rock salt NaCl (Fm-3m, no. 225) / LDA / mean atomic volume: 20.6 Å³ per atom [observed: volume 22.43 Å³/atom (298 K, diffraction)]
BiSbTe3 (P21/m, no. 11) / PET-OMat-S+D3(BJ) (machine-learned potential) / mean atomic volume: 32.9 Å³ per atom
ordered BiSbSe1.5Te1.5 (C2/m, no. 12) / PBE+D3 / mean atomic volume: 31.2 Å³ per atom
ScInN2 (P2/m) / r²SCAN / mean atomic volume: 12.1 Å³ per atom
intermetallic CoPtNi (P4/nmm, no. 129) / GGA-PBEsol / mean atomic volume: 12.1 Å³ per atom
Ge3Si2C3 (P3m1, no. 156) / GGA-PBE / mean atomic volume: 13.9 Å³ per atom
ordered Sn0.5Ge0.5Se0.5Te0.5 (R3m, no. 160) / r²SCAN / mean atomic volume: 28.2 Å³ per atom
BaNiS2 (barium nickel sulfide) (P4/nmm, no. 129) / GGA-PBEsol / mean atomic volume: 20.8 Å³ per atom [observed: volume 21.82 Å³/atom (diffraction)]
ordered TiGa0.5Al0.5 (Pmmm, no. 47) / GGA-PBEsol / mean atomic volume: 15.5 Å³ per atom
Ni2Ge (nickel germanide) (Pnma, no. 62) / GGA-PBE / mean atomic volume: 12.0 Å³ per atom
LaYTa2O8 (P2) / GGA-PBE / mean atomic volume: 13.3 Å³ per atom
intermetallic La3Pb7 (Cmmm, no. 65) / PET-OMat-S (machine-learned potential) / mean atomic volume: 31.2 Å³ per atom